DFT-r2SCAN run on Pd2AgSn in P4/mmm, on the lattice of Pd2CuSn finished: bulk modulus = 222 GPa
HSE06+D3 run on C4H6N4O3S2 in P-1 finished: lattice constant a = 5.269 Å, lattice constant b = 8.927 Å, lattice constant c = 9.362 Å, density = 1.808 g/cm³, mean distance to the nearest neighbour = 1.219 Å, shortest distance from H to its first shell of neighbours = 1.020 Å [observed: a = 5.282, b = 8.929, c = 9.352 Å (single crystal, 100 K, single-crystal X-ray diffraction, on the paper's own axes)]
GFN1-xTB (tight binding) run on In8N7Sb in P-4m2 finished: bulk modulus = 70 GPa
HSE12s+SOC run on LaAu in P6_3/mmc, hexagonal, same cell size and shape as LaPt finished: density of states within about 0.2 eV of the Fermi level = 0.999 states/eV per atom, mean Fermi velocity = 2.529 10⁵ m/s
rVV10 run on C6H18Cr2N12 in R-3, rhombohedral, -1.6% uniaxial strain parallel to [1-100] finished: volume = 10 Å³ per atom
DFT-HSE06 run on Sm4SbSe3 in I4/mmm, -1% biaxial strain in the (001) plane (remark: doubtful: the cells may be in different spin or electronic states, so their differences needn't come from the stated change) finished: net magnetic moment = 2.9 μB per atom
DFT-PBEsol run on Mg6Pd2AlGa in Pmm2, orthorhombic, -1% uniaxial strain parallel to [010] finished: volume = 19 Å³ per atom
SevenNet-l3i5 (machine-learned potential) run on Rb2CdSi in Cmcm, orthorhombic finished: lowest optical phonon at the zone centre (negative if imaginary) = 35.10 cm⁻¹
DFT-HSE06 run on TaWCo3 in Cc, monoclinic finished: density of states within about 0.2 eV of the Fermi level = 0.465 states/eV per atom
DFT-r2SCAN run on SrIr2P2 in I4/mmm finished: density of states within about 0.2 eV of the Fermi level = 0.376 states/eV per atom
DFT-PBEsol run on Ti8AgAuAl6 in I4/mmm, tetragonal finished: formation energy = -0.4 eV per atom
DFT-r2SCAN run on V4Co5Sb5 in I-4, tetragonal (remark: doubtful) finished: mean electron effective mass = 1.20 electron masses
SevenNet-l3i5 (machine-learned potential) run on Rb3SbF6 in R3 (remark: without LO-TO splitting) finished: highest zone-center phonon frequency = 426 cm⁻¹
DFT-HSE06 run on HgCd3S3Te in P3m1, trigonal, same cell size and shape as HgMg3S3Te finished: calculated smallest direct gap = 0.324 eV
HSE12 run on PuI3, sheet finished: net magnetic moment = 1.2 μB per atom
DFT-HSE06 run on Sn4GeTe5 in I4, tetragonal (remark: doubtful: it includes the strain energy of another functional's geometry) finished: formation energy = -0.2 eV per atom
DFT-PBEsol run on YPt5 in Cm, monoclinic, same cell size and shape as PuPt5 finished: mean distance to the nearest neighbour = 2.720 Å, mean distance from the Y site to its 16 nearest neighbours = 3.109 Å
PET-OMat-S (machine-learned potential) run on V2MoSi2 in P4/mbm, tetragonal finished: lowest optical phonon at the zone centre (negative if imaginary) = 115.5 cm⁻¹
optB86b-vdW run on Ta2CrRu in P4/mmm finished: calculated band gap = 0.0 eV
r2SCAN+rVV10 run on CoPtBr6 in C2/m, monoclinic, FM ordering finished: largest spin moment on one atom = 2.569 μB
DFT-r2SCAN run on wolframite-type GaTaO4 in P2/c, -1% biaxial strain in the (010) plane finished: mean electron effective mass = 0.93 electron masses
optB88-vdW run on Mn2Ge in P6_3/mmc, hexagonal, FM ordering finished: volume = 13 Å³ per atom
rev-vdW-DF2 run on Ge4Zn2O4Br3Cl in P1, triclinic finished: calculated smallest direct gap = 2.403 eV
DFT-PBEsol run on MnPbSb2O8 in Cmmm, orthorhombic, same cell size and shape as MnSnSb2O8 finished: calculated band gap = 0.0 eV